VSb2 (I4/mcm): calculated and measured properties

Lattice constant a: calculated: PBEsol 6.515 Å; r2SCAN 6.567 Å | expt.: 6.54 Å (CuAl2 type (C16))
Volume: calculated: MACE-MPA-0 (machine-learned potential) 20.29 Å³/atom; r2SCAN+rVV10 19.81 Å³/atom; SG4 19.37 Å³/atom; PBEsol 19.5 Å³/atom; LDA 19.16 Å³/atom; r2SCAN+D3(BJ) 19.61 Å³/atom; HSE06 19.54 Å³/atom; PET-OMat-S (machine-learned potential) 20.39 Å³/atom; r2SCAN 21.39 Å³/atom; HSEsol 19.03 Å³/atom; MS-B86bl 19.79 Å³/atom; r2SCAN+D4 21.03 Å³/atom; HISS 19.34 Å³/atom; PBE 20.36 Å³/atom | expt.: 20.18 Å³/atom (293 K, diffraction)
Lattice constant c: calculated: r2SCAN 5.577 Å; PBEsol 5.51 Å | expt.: 5.62 Å (CuAl2 type (C16)); 5.635 Å (CuAl2 type); 5.638 Å (C16); 5.637 Å (293 K, diffraction)